First-principles data

Experiment gives O2Sn (P42/mnm) a shear modulus of 101.8 GPa (cassiterite (rutile structure), 298 K, isotropic average), a Young's modulus of 263 GPa (298 K), a C11 of 261.7 GPa (cassiterite (rutile structure), 298 K), a C12 of 177.2 GPa (cassiterite (rutile structure), 298 K), a C13 of 155.5 GPa (single crystal) and a C33 of 449.6 GPa (single crystal). According to PET-OMAD-S (machine-learned potential), rutile O₂Sn (P4₂/mnm) has a shear modulus (VRH average) of 46.97 GPa, a Young's modulus (Voigt–Reuss–Hill average) of 129.8 GPa, a second-order elastic constant C11 of 186.7 GPa, a second-order elastic constant C12 of 185.9 GPa, a second-order elastic constant C13 of 136.5 GPa and a second-order elastic constant C33 of 387.4 GPa.
At the HSE06 level, the rubidium potassium beryllium arsenide Rb₂K₂BeAs₂ (R-3m) shows a largest normal-mode wavenumber at the simulation cell's Brillouin-zone center of 786.1 cm^-1.